Calculated properties

ε-TiO; LAK; volume 10.6 Å³ per atom; vs measured: TiO (Fm-3m): volume = 9.11 Å³/atom (diffraction)
Mg2CdBr6 [C2/m]; rev-vdW-DF2; volume 27.6 Å³ per atom
Ga2Se2Te [I41md], +0.5% biaxial strain in the (100) plane; r²SCAN; volume 29.4 Å³ per atom; vs measured: unstrained Ga2Se2Te (I41md): volume = 28.26 Å³/atom (diffraction)
Bi4Te4SeS [P2/m], -2.25% uniaxial strain along [010]; PET-OMat-S+D3(BJ) (machine-learned potential); volume 30.9 Å³ per atom
AlTaO4 [Cmcm]; SevenNet-l3i5 (machine-learned potential); volume 12.3 Å³ per atom; vs measured: AlTaO4 (C2/m): volume = 11.73 Å³/atom (diffraction)
Ag [Pm-3n]; PET-MAD-S 1.6 (machine-learned potential); volume 18.1 Å³ per atom; vs measured: Ag (Fm-3m): volume = 16.87 Å³/atom (diffraction)
CaSn2S3 [P-3m1], at 1.5 GPa; PET-MAD-S 1.6 (machine-learned potential); volume 23.9 Å³ per atom
AlAsO4 [C2221], -2% biaxial strain in the (001) plane; HSE; volume 15.5 Å³ per atom; vs measured: unstrained AlAsO4 (P3121): volume = 13.61 Å³/atom (173 K, diffraction)
NbPd3Ge2 [P63/mmc]; r²SCAN; volume 15.5 Å³ per atom
TaMoN [P4/nmm]; r²SCAN; volume 12.4 Å³ per atom; vs measured: volume = 12.34 Å³/atom (diffraction)
CuTiF6 [P-31c]; r²SCAN; volume 11.9 Å³ per atom
CSe2 [Pnma]; HSE06+D3; volume 33.4 Å³ per atom
3R-AgGaO2, -0.8% uniaxial strain along [0001]; WC; volume 12.1 Å³ per atom; vs measured: unstrained AgGaO2 (Pna21): volume = 13.59 Å³/atom (293 K, diffraction)
RbAlAsH [P63mc]; vdW-DF3-opt1; volume 22.8 Å³ per atom
ordered Ti0.25Zr0.75Co [Pmmm]; vdW-DF3-opt2; volume 14.9 Å³ per atom
SiSn [P3m1]; GGA-PBEsol; volume 26.9 Å³ per atom
15R-ZnS; r²SCAN; volume 19.6 Å³ per atom; vs measured: volume = 19.85 Å³/atom (15-layer polytype, diffraction)
TiSnTaTe6 [P3m1]; HSE06+D3(BJ); volume 26.3 Å³ per atom
CaLaY2Te4 [P2/m], -0.8% uniaxial strain along [001]; r²SCAN; volume 31.1 Å³ per atom
Nb3Ta2Mo2 [R-3m]; vdW-DF3-opt1; volume 16.9 Å³ per atom
Li8Ga [I4/mmm]; LDA; volume 17.0 Å³ per atom
AgCuAl2S4 [I-42m], at 10 GPa; PET-MAD-S 1.6 (machine-learned potential); volume 17.8 Å³ per atom
Cs3H2F [Immm]; GGA-PBEsol; volume 28.9 Å³ per atom
Mn2FePtPd2 [P4mm]; MACE-MPA-0 (machine-learned potential) (remark: not the ground state); volume 14.8 Å³ per atom